DFT results

Crystal & Space group & observed & Functional & Volume [Å³ per atom] \\
\hline
BaCdSbF & P4/nmm & volume 25.53 Å³/atom (200 K, diffraction) & HSEsol & 25.1 \\
BaO$_{6}$V$_{2}$ & C222 & - & DFT (LDA) & 14.8 \\
HfTe3 & P21/m & - & rev-vdW-DF2 & 28.8 \\
AsGa$_{2}$Ta$_{5}$ & I4/mcm & - & r2SCAN+rVV10 & 16.3 \\